Simulation summary

We ran DSH on NaTlS3 (Cm) and found that its calculated widest gap in the density of states around EF is 2.369 eV and its calculated energy gap between occupied and unoccupied states is 2.369 eV.

When lutetium-site zirconium (ZrLu) in monoclinic KLuW (1 in 4) is calculated with rVV10, the calculated widest gap in the density of states around EF is 3.087 eV and the calculated energy gap between occupied and unoccupied states is 0.000 eV.

We ran HSE06 on Sr₂CrNbO₆ (C2/m, no. 12) (remark: not the ground state) and found that its calculated widest gap in the density of states around EF is 3.237 eV, its calculated energy gap between occupied and unoccupied states is 3.237 eV and its max. atomic spin moment ms is 2.552 Bohr magnetons. Experiment gives Sr2CrNbO6 (Fm-3m) a band gap of 2.36 eV (diffuse reflectance).

We ran TM on oxygen-site sulfur (SO) in aluminium monoxycarbide (I4̄2d, no. 122) (1 in 8) and found that its calculated widest gap in the density of states around EF is 1.246 eV and its calculated energy gap between occupied and unoccupied states is 1.246 eV.

When phosphorus-site tin (SnP) (4-fold site) in lithium monophosphide (P2₁/c, no. 14) (1 in 32) is calculated with PBEsol, the calculated widest gap in the density of states around EF is 0.423 eV and the calculated energy gap between occupied and unoccupied states is 0.000 eV.

We ran PBEsol on a neutral zirconium-on-sodium antisite (ZrNa) in disodium hexafluorozirconate (P3̄1m, no. 162) (27-atom cell) and found that its calculated widest gap in the density of states around EF is 6.567 eV and its calculated energy gap between occupied and unoccupied states is 0.109 eV.

We ran HSE06 on a neutral nitrogen monovacancy (VN) (site 1 of 4) in Sn₃Si₃N₈ (C2, no. 5) (28-atom cell) and found that its calculated widest gap in the density of states around EF is 1.263 eV, its calculated energy gap between occupied and unoccupied states is 0.829 eV, its total spin moment per cell is 1 Bohr magnetons and its max. atomic spin moment ms is 0.146 Bohr magnetons.

We ran PBEsol on Hf₃SnS₈ (P2/m, no. 10) and found that its calculated widest gap in the density of states around EF is 0.331 eV and its calculated energy gap between occupied and unoccupied states is 0.331 eV.